DFT results

tetragonal Zr2PdSi2 (P4/mbm) was studied in r²SCAN, where its mean atomic volume equals 16.9 Å3/atom.
monoclinic In2BiSbSe4 (P2/m) was studied in GGA-PBEsol, where its mean atomic volume equals 26.7 Å3/atom.
Within GGA-PBEsol, GaAl6P4As3 (R3m) is found to have a mean atomic volume of 21.4 Å3/atom.
Within r²SCAN, orthorhombic Zr2AgIn (Cmmm) is found to have a mean atomic volume of 20.8 Å3/atom.
Within GGA-PBEsol, CaLaAgS3 (P21/m) is found to have a mean atomic volume of 22.6 Å3/atom.
cubic RuRhP (F-43m) was studied in SCAN, where its mean atomic volume equals 13.9 Å3/atom.
Cs4KF5 (I4) was studied in r2SCAN-L, where its mean atomic volume equals 25.3 Å3/atom.
rhombohedral ScInSb2S6 (R3m) (under biaxial strain of +1.5% in the (0001) plane) was studied in r2SCAN+rVV10, where its mean atomic volume equals 23.6 Å3/atom.
In the lab, NaZnSb (P4/nmm) shows a volume of 24.61 Å³/atom (diffraction). Within r2SCAN+D3(BJ), half-Heusler NaZnSb (F-43m) is found to have a mean atomic volume of 22.5 Å3/atom.
Within r2SCAN+rVV10, trigonal Ge3S3Se2Te (P3m1) is found to have a mean atomic volume of 22.1 Å3/atom.
Mg2Cd4SeTe5 (P3m1) was studied in PET-MAD-S 1.6 (machine-learned potential), where its mean atomic volume equals 33.6 Å3/atom.
Within GGA-PBEsol, trigonal NaRhTe2 (P-3m1) is found to have a mean atomic volume of 24.7 Å3/atom.